{"compound": "Bi₂TeO₆", "space_group": "Cmce, No. 64", "system": "at a pressure of 3 GPa", "method": "PET-OMat-S (machine-learned potential)", "volume [Å³/atom]": 13.6}
{"compound": "IrGa", "space_group": "Pnma, No. 62", "experiment": "IrGa (Pm-3m): volume 13.55 Å³/atom (diffraction)", "method": "PET-MAD-S 1.6 (machine-learned potential)", "volume [Å³/atom]": 14.8}
{"compound": "Hf₂Se (dihafnium selenide)", "space_group": "P6₃/mmc, No. 194", "method": "PET-MAD-S 1.6 (machine-learned potential)", "volume [Å³/atom]": 20.8}
{"compound": "Ru₄RhNi", "space_group": "P3m1, No. 156", "system": "at a pressure of 5 GPa", "method": "PET-OMat-S (machine-learned potential)", "volume [Å³/atom]": 13.2}